With DFT (PBEsol), we obtain for L12 Mg3Sn a Poisson's ratio (Hill average) of 0.266, a longitudinal speed of sound in a polycrystal of 4.703 km/s, a transverse speed of sound in a polycrystal of 2.655 km/s and an elastic Debye temperature of 313.9 K. With HSE06@PBE, we obtain for ordered Hf0.5Zr0.5O2 (I4_1/a, No. 88) (biaxially strained by +3% in the (001) plane) a calculated band gap of 5.67 eV. Calculations on Sr3HfTi2O9 (P4/mmm, No. 123) (biaxially strained by +1% in the (001) plane) with HSEsol yield a calculated smallest direct gap of 3.486 eV. With r2SCAN meta-GGA, we obtain for LiMoP2O8 (P3, No. 143) (remark: doubtful: it includes the strain energy of another functional's geometry) an energy of formation of -2.14 eV/atom. Calculations on ordered AlP0.5As0.5 (R3m, No. 160) (biaxially strained by -2.4% in the (0001) plane) with DFT (PBE) yield a static permittivity of 10.8. With DFT-LDA, we obtain for rutile SnO2 (P42/mnm) (-1.5% uniaxial strain along [001]) a lowest optical phonon at the zone centre (negative if imaginary) of 86.83 cm⁻¹. Calculations on CaBSiN (P4/nmm, No. 129) with optB88-vdW yield an energy of formation of -0.80 eV/atom. With PBE+D3(BJ), we obtain for NiBrI (R3m) (+3% biaxial strain in the (0001) plane, other dimensions held) a net moment of 0.00 μB/atom. With PBE+U, we obtain for Cu2CoSnS4 (Fmm2, No. 42) a net moment of 0.00 μB/atom. Calculations on InGa2AlAs4 (P-4m2, No. 115) (-2.4% [100] uniaxial strain) with PET-OMAD-S+D3(BJ) (machine-learned potential) (remark: without LO-TO splitting) yield a top optical phonon of 379 cm-1. With DFT (PBE), we obtain for GeTi2VO8 (Cmm2, No. 35) a net moment of 0.08 μB/atom. Calculations on magnesite (MgCO3) (R-3c, No. 167) (biaxially strained by +3% in the (0001) plane) with optB88-vdW yield a calculated band gap of 4.96 eV. With DFT (PBE), we obtain for ordered Hf0.5Zr0.5 (P-6m2, No. 187) (under 1.5 GPa) a lattice constant a of 3.201 Å, a lattice constant c of 5.103 Å, a density of 9.892 g/cm³, a mean distance to the nearest neighbour of 3.150 Å, a shortest distance from Zr to its first shell of neighbours of 3.150 Å and a longest distance from Zr to its first shell of neighbours of 3.201 Å. With PET-OMat-S (machine-learned potential), we obtain for Cd5Zn3SSe7 (R3m, No. 160) (remark: without LO-TO splitting) a top optical phonon of 269 cm-1. With r2SCAN meta-GGA, we obtain for ordered Ta0.2Nb0.8N (Amm2, No. 38) an energy of formation of -1.38 eV/atom. Calculations on CrNbO4 (I-4m2, No. 119) (under biaxial strain of +3% in the (001) plane, other dimensions fixed) with DFT-LDA yield a density of states within about 0.2 eV of the Fermi level of 0.090 states/eV per atom, a spin polarisation near the Fermi level of 69.41 % and a largest spin moment on one atom of 2.757 μB. Calculations on ordered Hf0.25Ti0.75O2 (C222, No. 21) (under 16 GPa) with HSE06 hybrid DFT yield a calculated smallest direct gap of 3.609 eV. Calculations on KCr3O8 (C2/m) (spins ferromagnetic) with DFT (PBE) yield a volume of 15.7 Å³/atom. Experimentally, KCr3O8 (C2/m) has a volume of 14.85 Å³/atom (diffraction). Calculations on a sheet of Mn2P2S3Te3 (+2% in-plane biaxial strain) with DFT (PBE) (remark: doubtful) yield a work function of 4.93 eV. Calculations on ordered Si0.5Ge0.5 (P3m1, No. 156) (biaxially strained by +3.6% in the (0001) plane) with DFT (PBEsol) yield an energy relative to the unstrained cell of 30.91 meV/atom and a mean in-plane stress, positive in tension of 5.924 GPa. With r2SCAN meta-GGA, we obtain for KLaZr2O6 (Fm-3m, No. 225) a calculated band gap of 3.03 eV. Calculations on BaSrOS (P4/mmm) with DFT (PBE) yield a shear modulus (Hill average) of 33.82 GPa, a Young's modulus (Hill average) of 83.76 GPa, an elastic constant C11 of 108.5 GPa, an elastic constant C12 of 41.32 GPa and an elastic constant C13 of 22.69 GPa. With GLLB-SC, we obtain for WMoS2Se2 (P3m1, No. 156) (biaxially strained by -1.2% in the (0001) plane) (remark: doubtful: the gap is so narrow that the bands may be inverted) a mean electron mass of 0.64 m_e. With MACE-MPA-0 (machine-learned potential), we obtain for Fe3Co2Ni (Cmmm, No. 65) (biaxially strained by +1.5% in the (010) plane) (remark: doubtful: it relaxed to a cell whose proportions differ from the given one's by over 8%) a volume of 11.9 Å³/atom.